Q: What does r2SCAN give for Mg2NaKSi4O10F2 [C2/m]?
A: The min. Si–1NN distance is 1.585 angstrom and the largest Si–ligand distance in the first coordination shell is 1.650 angstrom.

Measurements on MgS (Fm-3m) find a highest zone-centre phonon of 240 cm⁻¹ (infrared spectroscopy).
Q: What does PBEsol give for MgS (magnesium sulfide) [R3m] (remark: without LO-TO splitting)?
A: The highest Γ-point phonon frequency is 390 1/cm.